Compound & Space group & Case & Functional & Remark & Result & measured \\
\hline
WCr2Si6 & C222 & +1% biaxial strain in the (001) plane & GGA-PBEsol & - & energy relative to the unstrained structure 3.231 meV per atom; mean in-plane stress σ_∥ (positive = tensile) 4.236 GPa & - \\
AlInGa2S6 & R3 & +5.4% shear strain between [0001] and [1-100] & GGA-PBEsol & - & calculated band gap 0.95 eV & - \\
MoReP₂Cl₂ & P-6m2 & - & DFT-LDA & - & volume 16.1 Å³ per atom & - \\
Pt₃NiSi₄ & Pm & - & GGA-PBE & - & E_f -0.63 eV per atom & - \\
HfSn3S8 & I-42m & - & SevenNet-l3i5 (machine-learned potential) & - & E_f -0.47 eV per atom & - \\
Ba₂ZrTiO₆ & P4/mmm & initial symmetry Pmm2 & BLYP & - & relative energy vs. the P4/mmm polymorph 0.00 meV per atom & - \\
HgY & Pm-3m & - & MACE-MPA-0 (machine-learned potential) & - & polycrystalline longitudinal elastic wave velocity v_l 3.189 km/s; polycrystalline transverse sound velocity 1.597 km/s; elastic Debye temperature θ_D 180.2 K & - \\
Fe & Fm-3m & - & PET-OMat-S (machine-learned potential) & - & Hill shear modulus 99.85 GPa; E_VRH 229.1 GPa; elastic stiffness coefficient c11 168.2 GPa; elastic stiffness coefficient c12 78.33 GPa; elastic stiffness coefficient c44 169.0 GPa; VRH Poisson's ratio 0.147 & Fe (Im-3m): shear modulus = 78 GPa (polycrystal, 300 K), Young's modulus = 207 GPa (annealed); Fe (α, Im-3m): Poisson's ratio = 0.28 (293 K) \\
Nb₃RuCN₂ & I4mm & under 4 GPa pressure & GGA-PBEsol & - & calculated band gap 0.00 eV & - \\
Pb2SSe & P4/mmm & - & HSE06@PBE & - & calculated band gap 0.63 eV & PbS0.5Se0.5 (alloy, Fm-3m): band gap = 0.33 eV (300 K) \\
Pb₃SnTi₂O₉ & Cm & under uniaxial strain of -1% in the [010] direction & PBE0 & doubtful: the cell may not be fully relaxed & calculated lowest direct bandgap 4.683 eV & - \\
InLiO & P4/mmm & - & GGA-PBE & - & unit-cell parameter a 3.031 Å; c-axis length 4.528 Å; volumetric mass density 5.500 g/cm³; ⟨d_NN⟩ 2.183 Å & - \\
HfVO₄ & Cmmm & - & r²SCAN & - & highest spin magnetic moment among all atomic sites 1.019 Bohr magnetons & - \\
Mo₂S₃Te & P3m1 & +1.5% uniaxial deformation along [0001], cell otherwise fixed & B3LYP & - & calculated band gap 1.17 eV & - \\
Pb₂HfSnO₆ & P4/mmm & - & GGA-PBE & - & E_f -1.99 eV per atom & - \\
BaMg2PAs & P4mm & - & r²SCAN & - & volume 28.9 Å³ per atom & - \\
WHf2SiO8 & Pm & at 3 GPa & PET-OMAD-S (machine-learned potential) & - & volume 10.8 Å³ per atom & - \\
niobium & - & - & SCAN & - & volume 18.2 Å³ per atom & volume = 18.56 Å³/atom (diffraction) \\
B2 AuZn & Pm-3m & +2% biaxial strain in the (001) plane & GGA-PBEsol & - & volume 15.4 Å³ per atom & unstrained AuZn (Pm-3m): volume = 16.23 Å³/atom (diffraction) \\
iron(II,III) oxide & F-43m & - & GGA-PBEsol & - & near-E_F spin polarization -31.59 %; highest spin magnetic moment among all atomic sites 3.412 Bohr magnetons & Fe3O4 (Fd-3m): ordered moment = 4 μB (powder, for Fe, 298 K, A (tetrahedral) site, room temperature uncertain) \\
aluminum arsenide & - & (001) in-plane biaxial strain of -3% & GW (G0W0 from LDA) & - & calculated band gap 1.67 eV & unstrained AlAs (F-43m): band gap = 2.16 eV \\
KFeV₂O₆ & P4mm & - & PBE+U & - & volume 14.8 Å³ per atom & - \\
ScSr₂NbO₆ & P4/mmm & - & r²SCAN & without LO-TO splitting & highest Γ-point phonon frequency 794 cm⁻¹ & - \\
SnGe₄Te₅ & Cm & - & PET-OMat-S (machine-learned potential) & - & volume 29.5 Å³ per atom & - \\
copper gallium oxide & R3m & under uniaxial strain of +1.5% in the [11-20] direction & MACE-MPA-0 (machine-learned potential) & - & energy relative to the unstrained structure 0.828 meV per atom; uniaxial stress σ (positive in tension) 1.435 GPa & - \\
Hf₂HF & P-4m2 & under 6 GPa pressure & r²SCAN & - & density of states within about 0.2 eV of the Fermi energy 0.452 states/eV per atom; average Fermi velocity 3.696 10⁵ m/s & - \\
MgGeAs2 & I-42d & - & rev-vdW-DF2 & - & conduction-band effective mass 0.07 m_e & - \\
HfOHCl & Pmm2 & - & MS2 & - & density of states within about 0.2 eV of the Fermi energy 0.510 states/eV per atom; average Fermi velocity 2.802 10⁵ m/s & - \\
cubic cesium lead iodide & - & - & GGA-PBEsol & - & E_f -1.16 eV per atom & CsPbI3 (Pnma): formation enthalpy = -538.9 kJ/mol (solution calorimetry in DMSO) \\
HfSnS4 & - & sheet & GGA-PBE & - & lowest ω_opt(Γ) (< 0 if imaginary) 37.28 cm⁻¹ & - \\
InGaNAs & R3m & (11-20) in-plane biaxial strain of +2% & revPBE & - & density of states within about 0.2 eV of the Fermi energy 0.302 states/eV per atom; mean in-plane stress σ_∥ (positive = tensile) 1.618 GPa & - \\
LuV & R-3m & - & GGA-PBEsol & not the ground state & net magnetic moment μ 0.91 μB/atom & - \\